Simulation summary

Crystal, Space group, System, Theory, Remark, Result, experiment
copper(I) vanadate, I-42m, -, mBJ, -, "computed direct gap Eg,dir 0.810 eV", "optical gap = 1.17 eV (roughly, at an unstated temperature, by diffuse reflectance, on a powder)"
zinc silicon nitride, R3m, -, DFT-HSE06, -, "computed direct gap Eg,dir 1.982 eV", -
calcium diselenite, C2/c, -, DFT-HSE06, -, "computed direct gap Eg,dir 4.865 eV", -
C10H16N2O3S4, C2/c, -, HSE06+D3(BJ), -, "computed direct gap Eg,dir 3.851 eV", -
C14H8Hg2I4S6, P-1, +1.5% equibiaxial strain in (001), r2SCANh, -, "computed direct gap Eg,dir 2.739 eV", -
ordered Mg0.8Cd0.2Te, P3m1, -, GW (G0W0 from r2SCAN), -, "computed direct gap Eg,dir 2.837 eV", -
ordered Mg0.5Hg0.5Se, R3m, -, LC-ωPBE, -, "computed direct gap Eg,dir 5.505 eV", -
AlGaS3, Pmm2, in the AlGaSe3 lattice, SCAN, -, "computed direct gap Eg,dir 1.893 eV", -
ε-molybdenum(VI) oxide, -, under uniaxial strain of -1.5% in the [100] direction, DFT-PBEsol, -, "computed direct gap Eg,dir 2.421 eV", "MoO3 (orthorhombic alpha-MoO3, Pnma): smallest direct gap = 3.2 eV (nanostructure, diffuse reflectance spectroscopy)"
C14H18Ag2Cl4N2, C2/m, +1.5% equibiaxial strain in (001), HSE06+D3, -, "computed direct gap Eg,dir 1.754 eV; strain energy 0.165 meV/atom; mean in-plane stress (negative in compression) 0.336 GPa", -
cubic antiperovskite Ca3SnO, -, +1.5% equibiaxial strain in (110), DFT-HSE06, -, "computed direct gap Eg,dir 0.426 eV; strain energy 3.998 meV/atom; mean in-plane stress (negative in compression) 2.031 GPa", -
Zn5SeTe4, I-4, -, HSE06@PBE, -, "computed direct gap Eg,dir 2.157 eV", -
C4H15B11Br6Si, P-1, -, HSE06+D3, -, "computed direct gap Eg,dir 4.958 eV", -
C6H2B2F2Se4, P-1, -, r2SCAN+D3(BJ), -, "computed direct gap Eg,dir 3.182 eV", -
LiLa2AuO2Se2, P-4m2, -, GW (G0W0 from HSE06), -, "computed direct gap Eg,dir 2.572 eV", -
KAlO2, Pbca, -, DFT-PBEsol, -, "computed direct gap Eg,dir 4.134 eV", -
Sr2Bi2O2Se3, C2/m, -3% equibiaxial strain in (001), DFT-PBEsol, -, "computed direct gap Eg,dir 1.280 eV", -
Mg2AgF5, Cmcm, +2% biaxial strain in the (001) plane, DFT-HSE06, -, "computed direct gap Eg,dir 4.331 eV; strain energy 3.968 meV/atom; mean in-plane stress (negative in compression) 2.463 GPa", -
SrPb5Te6, C2/m, in the SrCa5Te6 lattice, DFT-HSE06, -, "computed direct gap Eg,dir 1.468 eV", -
Al2TaPO8, Cmmm, at 6 GPa, DFT-HSE06, -, "computed direct gap Eg,dir 3.178 eV", -
In2Ga4AlSb7, R3m, +1.5% equibiaxial strain in (11-20), DFT-HSE06, -, "computed direct gap Eg,dir 0.230 eV", -
Pb3O4, P42/mbc, -1% biaxial strain in the (100) plane, DFT-HSE06, -, "computed direct gap Eg,dir 2.168 eV", -
In2Al6As7P, P3m1, -, r2SCAN50, -, "computed direct gap Eg,dir 4.280 eV", -
1T-HfSe2, P-3m1, -1.5% uniaxial strain along [0001], HSE06+D3, -, "computed direct gap Eg,dir 2.237 eV; hole effective mass (harmonic mean over directions) 0.260 m_e; strain energy 0.592 meV/atom; tension-positive uniaxial stress -0.409 GPa", "unstrained HfSe2 (1T, P-3m1): smallest direct gap = 2.02 eV (reflectivity)"
BaAg2SiO3Se, Cmm2, "under biaxial strain of +2% in the (100) plane, other dimensions fixed", DFT-r2SCAN, -, "computed direct gap Eg,dir 0.830 eV", -
strontium orthovanadate, C2, "under biaxial strain of +1.6% in the (001) plane, other dimensions fixed", DFT-HSE06, -, "computed direct gap Eg,dir 5.400 eV", "unstrained Sr3V2O8 (rhombohedral, R-3m): optical gap = 3.85 eV (fundamental absorption boundary, optical absorption)"
Mg5BeS3Se3, P3m1, -, PBE0, -, "computed direct gap Eg,dir 4.527 eV", -
Mg2Pb5S5Se2, Cm, -, DFT-PBEsol, -, "computed direct gap Eg,dir 0.632 eV", -
C16H8F2N2Se2, P21/c, -, HSE06+D3(BJ), doubtful, "computed direct gap Eg,dir 0.563 eV", -
Pb4SbBr5, C2/m, -, DFT-HSE06, -, "computed direct gap Eg,dir 1.520 eV; hole effective mass (harmonic mean over directions) 0.241 m_e", -
ordered GaP0.75Sb0.25, I-42m, -, optB88-vdW, -, "computed direct gap Eg,dir 0.932 eV", -
ZnAl2SiN4, I-42m, in the ZnAl2GeN4 lattice, DD-r2SCANH, -, "computed direct gap Eg,dir 5.476 eV", -